Crystal, Symmetry, Theory, Bulk modulus B [GPa], observed
Al5BNP3As2, Pm, DFT-r2SCAN, 98, -
AlLiMg2Se4, "I-4, tetragonal", DFT-r2SCAN, 46, -
seifertite (O2Si), -, PET-OMAD-S (machine-learned potential), 303, "O2Si (rutile-type (stishovite), P42/mnm): bulk modulus = 309.9 GPa (300 K, X-ray diffraction in diamond anvil cell)"
CrHf2Ir, "P4/mmm, tetragonal", DFT-r2SCAN, 175, -
Ag4Cu5Ru, "P3m1, trigonal", PET-OMat-S (machine-learned potential), 126, -
Mg4PdZn2, "R-3m, rhombohedral", DFT-PBEsol, 56, -
AlCo5PtW, "Amm2, orthorhombic", EAM (force field), 186, -
Pd6Ta7, "R-3m, rhombohedral", DFT-r2SCAN, 229, -
HgSeSn, "P3m1, trigonal", DFT-PBEsol, 30, -
BeFe2Si, P4/mmm, DFT-r2SCAN, 233, -
Co3Pd2Si5, "C2/m, monoclinic", MACE-MPA-0 (machine-learned potential), 159, -
Au, "Cmcm, orthorhombic", BEEF-vdW, 114, "Au (Fm-3m): bulk modulus = 169 GPa (polycrystal, hard-drawn)"